First-principles data

Task: estimate the LDA result for Zn6S2Se3Te (P3m1) (remark: without LO-TO splitting).
Answer: top zone-centre optical mode 333 cm⁻¹

Q: What does PBEsol give for CdAl4O7 (C2/c) (uniaxial strain ∥ [100]: +1.2%)?
A: The atomic volume is 12 A^3/atom.

Q: What does PBE give for ilmenite (TiFeO3) (+6.75% [1-100]/[0001] shear strain)?
A: The net magnetic moment μ is 0.8 μ_B/atom.

Q: What does SevenNet-l3i5+D3(BJ) (machine-learned potential) give for BaSrZr2O6 (Cmmm)?
A: The energy per atom referenced to the Pmm2 structure is -5.87 meV atom⁻¹.

Q: What does PBE give for SnSiGe2 (P3m1) (+2% biaxial strain in the (0001) plane)?
A: The atomic volume is 27 A^3/atom.

Q: What does PBE+U give for Tl2MnF4 (P4122)?
A: The ΔHf is -2.4 eV/atom.

Task: estimate the r²SCAN result for InB2AlN4 (P-4m2).
Answer: C33 483.2 GPa, C44 148.4 GPa, Poisson's ratio (Voigt–Reuss–Hill average) 0.256, longitudinal sound velocity vl (polycrystalline) 9.335 km/s, speed of sound (shear waves, polycrystal) 5.345 km/s and ΘD (elastic) 849.3 K

Q: What does PBE give for lead metastannate (Pm-3m) (same cell size and shape as PbTiO3)?
A: The compression modulus is 272 GPa.

Task: estimate the MACE-MPA-0 (machine-learned potential) result for Ti4WC5 (R-3m) (+1.6% biaxial strain in the (0001) plane).
Answer: atomic volume 10 A^3/atom

Q: What does LDA give for ordered Sn0.25Si0.75O2 (P3)?
A: The atomic volume is 17 A^3/atom.

Q: What does MACE-MPA-0 (machine-learned potential) give for NiCu3 (I4/mmm)?
A: The lowest optical phonon frequency at Γ (imaginary shown as negative) is 163.6 cm⁻¹.

Task: estimate the PBE+D3(BJ) result for TaW2MoSe8 (Pmm2) (+1% equibiaxial strain in (010)).
Answer: lattice constant a 3.352 Å, unit-cell parameter b 12.61 Å, lattice parameter c 5.810 Å, mass density 8.631 g/cm³, mean distance to the closest neighbouring atom 2.548 Å and shortest center-to-vertex distance in the Mo coordination polyhedron 2.544 Å

Task: estimate the r²SCAN result for ordered Ga0.5Al0.5N (P3m1) (-0.5% equibiaxial strain in (0001)).
Answer: computed minimum vertical band gap 3.195 eV

Task: estimate the r²SCAN result for CrAuO2 (R-3m) (P = 10 GPa).
Answer: computed electronic band gap 1.1 eV

Task: estimate the BLYP result for PdPt3 (Pmmm).
Answer: N(E) within ~0.2 eV of EF 1.783 states/eV per atom and average vF 3.059 10⁵ m/s

Q: What does PBE+D4 give for Zn2GaAl3O8 (Cm) (-1.5% equibiaxial strain in (010))?
A: The computed electronic band gap is 2.5 eV.

Q: What does GFN1-xTB (tight binding) give for δ′-dititanium nitride (I4_1/amd) (P = 5 GPa)?
A: The atomic volume is 12 A^3/atom.
Experimentally, Ti2N (I41/amd) at ambient pressure has a volume of 12.58 Å³/atom (diffraction).

Task: estimate the GFN1-xTB (tight binding) result for ordered W0.5Mo0.5Se2 (P-6m2) (+1% equibiaxial strain in (0001)).
Answer: electron effective mass m* 0.99 mₑ

Q: What does r²SCAN+D3(BJ) give for KLiSe (P4/nmm) (+0.8% uniaxial strain along [100]) (remark: without LO-TO splitting)?
A: The top zone-centre optical mode is 380 cm⁻¹.

Q: What does PBEsol give for rock-salt zinc oxide (Fm-3m) (+1.6% equibiaxial strain in (001))?
A: The atomic volume is 10 A^3/atom.
In experiments on unstrained ZnO (P63mc), the volume is 11.90 Å³/atom (293 K, diffraction).

Q: What does PBE give for copper monosulfide (P4_2/mmc) (uniaxial strain ∥ [110]: -1%)?
A: The atomic volume is 18 A^3/atom.
In the lab, unstrained CuS (P63/mmc) shows a volume of 16.96 Å³/atom (295 K, diffraction).

Q: What does PET-OMat-S+D3(BJ) (machine-learned potential) give for tetragonal PTO (P4mm) (uniaxial strain ∥ [110]: +0.8%)?
A: The atomic volume is 13 A^3/atom.
As measured, unstrained PbTiO3 (P4mm) has a volume of 12.62 Å³/atom (298 K, diffraction).

Task: estimate the PBE result for AuAlAsI (R3m) (remark: without LO-TO splitting).
Answer: top zone-centre optical mode 348 cm⁻¹

Task: estimate the LDA result for Rb2AgSbCl6 (Fm-3m) (-1.2% equibiaxial strain in (111)).
Answer: hole effective mass mh* harmonically averaged over directions 0.311 mₑ, strain energy 0.951 meV atom⁻¹ and avg. in-plane stress (+ = tension) -0.413 GPa